Crystal  Symmetry  System  Method  Remark  Result  lab value
Ba2LuWO6  P4/mmm  -  PBEsol  -  atomic volume 14.3 Å3/atom  -
SiBr4  C2/c  at 8 GPa  MACE-MPA-0+D3(BJ) (machine-learned potential)  -  atomic volume 26.2 Å3/atom  SiBr4 (P21/c) at ambient pressure: volume 33.91 Å³/atom (147 K, diffraction)
PdCo4  I4/m  -  PBEsol  -  magnetic moment 1.40 μB/atom  -
RhCo2CuAl4  R-3m  -  PET-OMat-S (machine-learned potential)  -  bulk modulus B0 158 GPa  -
Sn2HfF8  C2/m  -  HSE06+BSE  -  binding energy of the first direct exciton 1.201 eV; index of refraction n at a wavelength of 589 nm accounting for electron-hole attraction 1.861  -
Au2AlGaSe4  I222  -  PET-MAD-S 1.6+D3(BJ) (machine-learned potential)  -  ΔHf -0.56 eV per atom  -
Mg2TiS4  P-3m1  -  HSE06  -  theoretical lowest direct band-gap energy E_dir 2.466 eV; hole effective mass mh* harmonically averaged over directions 0.910 m_e  -
Ga2SiSe  Pmm2  -  HSE06  -  theoretical energy band gap 1.01 eV  -
UAsTe  I4/mmm  -  PBEsol  -  atomic volume 23.6 Å3/atom  volume 24.79 Å³/atom (diffraction)
ε-trinickel nitride  -  -  r²SCAN  -  atomic volume 9.6 Å3/atom  -
TiMo4Ge3  I4/mmm  on the lattice of TiRu4Ge3  optB88-vdW  -  theoretical energy band gap 0.00 eV  -
Hg2SSe  P3m1  -  PBEsol  -  atomic volume 27.2 Å3/atom  -
RhPd3  C2/m  -  PET-OMat-S (machine-learned potential)  -  atomic volume 15.0 Å3/atom  -
RuCu5  P4/mmm  -  BEEF-vdW  -  atomic volume 12.6 Å3/atom  -
face-centered cubic palladium  -  -  MGGAC  -  DOS near EF (about ±0.2 eV) 2.109 states/eV per atom; average Fermi velocity 2.898 10⁵ m/s  -
zinc blende cadmium(II) telluride  -  +1.5% shear strain between [001] and [110]  B3LYP  -  theoretical lowest direct band-gap energy E_dir 1.728 eV  unstrained CdTe (F-43m): band gap 1.5 eV (bulk)
Ta2Ag  Fmmm  -  r2SCAN+rVV10  -  atomic volume 17.6 Å3/atom  -
Nb4Ru5Ag  C2/m  -  AM05  -  DOS near EF (about ±0.2 eV) 0.619 states/eV per atom  -
ditantalum pentoxide  C2/m  -1.2% uniaxial strain along [100]  PBEsol  -  theoretical energy band gap 3.13 eV  Ta2O5 (phase not stated): band gap 4.0 eV (n-type)
BaIrGeO6  P312  +2% biaxial strain in the (0001) plane  N12  -  theoretical energy band gap 0.00 eV  -
Ta4ReWMnCu  Pmm2  -  HSE06  -  atomic volume 15.6 Å3/atom  -
BaCuSbTe3  P2_1/m  -  SG4  -  theoretical lowest direct band-gap energy E_dir 0.457 eV  -
Ba6Ni5O15  R32  +1% biaxial strain in the (10-10) plane  PBEsol+DMFT  -  theoretical energy band gap 0.81 eV  -
Pt2ZnGe2  P-3m1  -  rev-vdW-DF2  -  DOS near EF (about ±0.2 eV) 0.424 states/eV per atom  -
RaCr2Bi2  I4/mmm  +2% biaxial strain in the (110) plane, other dimensions held  PBEsol  -  magnetic moment 0.00 μB/atom  -
RbPbI3  R-3c  -  r²SCAN  -  ΔHf -1.28 eV per atom  -
Cs2TaOBr5  I4mm  at 4.5 GPa  HSE06  -  a 7.041 Å; c 10.35 Å; crystal density 5.583 g/cm^3; average nearest-neighbour interatomic distance 2.602 Å; shortest Ta–neighbor distance in the first coordination shell 1.738 Å; d_max from Ta to its first coordination shell 1.738 Å  -
Pb4MgS2Se3  R-3m  -  PBEsol  -  elastic modulus C33 87.06 GPa; elastic modulus C44 43.83 GPa; ν (Hill average) 0.281; longitudinal wave velocity of the polycrystalline aggregate 3.628 km s⁻¹; polycrystalline shear wave velocity 2.002 km s⁻¹; Debye temperature (elastic) 225.1 K  -
Bi3AlO  Pm-3m  -  MACE-MPA-0 (machine-learned potential)  -  lowest zone-center optical phonon frequency (negative if imaginary) -67.90 cm-1  -
Sr3In2Ge4  C2/m  -  PET-OMAD-S (machine-learned potential)  -  ΔHf -0.50 eV per atom  -
C11H15CuCl2N2O2  P1  at 1 GPa  rVV10  doubtful: the cell isn't fully relaxed  hole effective mass mh* harmonically averaged over directions 3.283 m_e  -
Heusler FeCo2Ge  Fm-3m  +1% biaxial strain in the (001) plane  PBEsol  -  magnetic moment 1.34 μB/atom  unstrained FeCo2Ge (Fm-3m): saturation moment per atom 1.498 μB (polycrystal, saturation magnetization)